Bi2Te3 [R-3m] by PET-OMAD-S+D3(BJ) (machine-learned potential) => volume 32 Å³ per atom [experimental value: volume 33.87 Å³/atom (diffraction)]
rock-salt lead monotelluride by r²SCAN => volume 35 Å³ per atom [experimental value: volume 33.61 Å³/atom (298 K, diffraction)]
trisilver arsenate [P-43n] by revTPSS => volume 14 Å³ per atom [experimental value: volume 14.31 Å³/atom (diffraction)]
face-centered tetragonal indium metal by PBEsol => volume 26 Å³ per atom [experimental value: volume 25.49 Å³/atom (diffraction)]
SrCd2Sb2 [C2/m] by r²SCAN => volume 31 Å³ per atom [experimental value: SrCd2Sb2 (P-3m1): volume 30.04 Å³/atom (diffraction)]
CdCl2-type cadmium dibromide by PBE+D3(BJ) => volume 29 Å³ per atom
PdPt3Ge2Si2 [Pm] by PBE => volume 16 Å³ per atom
fergusonite YNbO4 [C2/c] by PBEsol => volume 12 Å³ per atom [experimental value: volume 12.22 Å³/atom (diffraction)]
molybdenum tetraphosphide [C2/c] by PBEsol => volume 16 Å³ per atom
CsKRb2Zr2F12 [P3m1] by PBEsol => volume 17 Å³ per atom
FeCo2Pt [Pmmm] by EAM (force field) => volume 12 Å³ per atom
Ga2AlP3 [P3m1] by PBE+D3 => volume 21 Å³ per atom
In2S2Te [C2] by PET-OMat-S (machine-learned potential) => volume 26 Å³ per atom
In3AlGaN5 [Cm] by GFN1-xTB (tight binding) => volume 15 Å³ per atom
cadmium diiodide [R-3m] by PBE+D3(BJ) => volume 35 Å³ per atom [experimental value: CdI2 (P3m1): volume 35.47 Å³/atom (diffraction)]
Ta3S5Te [Cm] by PBE+D3(BJ) => volume 21 Å³ per atom
ZnSiPAs [R3m] by SevenNet-l3i5 (machine-learned potential) => volume 21 Å³ per atom
SnPtS2Se2 [P2/m] by PBE+D3(BJ) => volume 22 Å³ per atom
silver(I) perrhenate scheelite by PBE => volume 15 Å³ per atom [experimental value: volume 14.18 Å³/atom (297 K, diffraction)]
massicot (plumbous oxide) by MACE-MPA-0+D3(BJ) (machine-learned potential) => volume 19 Å³ per atom [experimental value: volume 19.08 Å³/atom (diffraction)]
2H-gallium monoarsenide by PBEsol => volume 23 Å³ per atom [experimental value: GaAs (F-43m): volume 22.59 Å³/atom (diffraction)]
copper disulphide [Pnnm] by SevenNet-0 (machine-learned potential) => volume 16 Å³ per atom [experimental value: CuS2 (P21): volume 15.46 Å³/atom (293 K, diffraction)]
K2Li8TaNbO10 [P1] by PBE => volume 11 Å³ per atom
Au2Ge2Te5 [P-3m1] by PET-OMAD-S (machine-learned potential) => volume 25 Å³ per atom
MgLa2TiO6 [P21/c] by PBEsol => volume 12 Å³ per atom [experimental value: volume 12.10 Å³/atom (diffraction)]
BiSbTe3 [C2/m] by CHGNet 0.3.0+D3(BJ) (machine-learned potential) => volume 33 Å³ per atom
VSn3S8 [P-3m1] by PBE+D3(BJ) => volume 21 Å³ per atom
TiCd [P4/nmm] by PET-OMat-S (machine-learned potential) => volume 19 Å³ per atom [experimental value: volume 18.88 Å³/atom (diffraction)]
B20 cobalt monosilicide by MACE-MPA-0+D3(BJ) (machine-learned potential) => volume 10 Å³ per atom
HfNb3N4 [Pm-3m] by RPBE => volume 11 Å³ per atom
LaGaO3 [I4/mcm] by MACE-MPA-0 (machine-learned potential) => volume 12 Å³ per atom [experimental value: LaGaO3 (Pnma): volume 11.74 Å³/atom (diffraction)]
AlIn5WO12 [P1] by MACE-MPA-0+D3(BJ) (machine-learned potential) => volume 12 Å³ per atom